formula	space group	case	functional	remark	result	measured
aragonite-type SrCO₃	-	spin polarisation off	DFT (r2SCAN)	-	mean atomic volume 13 A^3/atom	SrCO3 (Pnma): volume = 12.84 Å³/atom (diffraction)
(001)-oriented Hf1 Ir1 Zr1 surface	Pnma	-	DFT (r2SCAN)	on (001), O next to Zr, H to Ir and Zr	r²SCAN barrier height ΔE‡ for dissociating adsorbed H₂O 0.18 eV; H₂O dissociation TS energy (r2SCAN) -0.88 eV	-
L10 MnIr	P4/mmm	(201) surface	DFT (r2SCAN)	-	γ_surf 2.6 J m-2	-
C3 Hf2 Zr1	P3̄m1	-	DFT (r2SCAN)	-	bulk resistivity at room temperature 14 μΩ cm	-
Bi3GeSe6	Cmc21	-	r2SCAN+rVV10	-	theoretical density 6.88 g/cc; E_compound − E_competing phases 111 meV per atom; atomisation energy per atom 3.08 eV/atom; D(E_F) 0.35 per eV per atom	-
Cd2 O4 Si1	R3̄	-	DFT (r2SCAN)	-	mean atomic volume 14 A^3/atom	-
Zr8BN7	Fm-3m	no spin	DFT (r2SCAN)	-	theoretical density 7.04 g/cc; atomisation energy per atom 7.11 eV/atom; D(E_F) 0.38 per eV per atom	-
orthorhombic SrZrO₃	Pnma	-	an optimally tuned hybrid with spin-orbit coupling	-	calculated E_g 6.0 eV	-
Ga2 Mo1 O6	P4₂/mnm	-	r2SCAN+rVV10	-	E_form -2.1 eV/atom	-
In4 O12 Sn3	P1̄	Nᵢ defect	r2SCAN, against HSE06's band edges	-	depth of the donor charge transition level from the CBM 0.60 eV; deepest defect level measured from the nearest band edge 1.37 eV	-
(112̄2)-oriented Be2 Pt3 surface	P3̄m1	-	DFT (r2SCAN)	-	work function φ 4.8 eV	-
Ba1 O4 Sr3	Pm3̄m	-	DFT (r2SCAN)	-	E_form -2.9 eV/atom	-